Simulation summary

We ran DFT (PBEsol) on tetragonal CsAuI3 perovskite [I4/mmm] and found that its volume is 40 Å³/atom. When CsAuI3 (I4/mmm) is measured, the volume is 41.49 Å³/atom (297 K, diffraction).
When ZB indium monophosphide ((110) plane strained biaxially by -2%) is calculated with vdW-DF-cx, the volume is 25 Å³/atom. As measured, unstrained InP (F-43m) has a volume of 25.03 Å³/atom (diffraction).
We ran DFT (PBEsol) on PbBaSe₂ [P4/mmm, No. 123] and found that its volume is 32 Å³/atom.
When face-centered cubic platinum ((001) plane strained biaxially by -1.5%) is calculated with EAM (force field), the volume is 15 Å³/atom. As measured, unstrained Pt (Fm-3m) has a volume of 15.09 Å³/atom (diffraction).
When PdAu₅ [R32, No. 155] is calculated with DFT (PBEsol), the volume is 17 Å³/atom.
When fcc aluminium is calculated with PBE+D4, the volume is 16 Å³/atom. When it is measured, the volume is 16.41 Å³/atom (diffraction).
When lithium calcium germanate [I-42m, No. 121] is calculated with MACE-MPA-0 (machine-learned potential), the volume is 11 Å³/atom. In the lab, Li2CaGeO4 (I-42m) shows a volume of 10.89 Å³/atom (diffraction).
When TaMoC₂ [P-3m1, No. 164] is calculated with PET-OMat-S (machine-learned potential), the volume is 11 Å³/atom.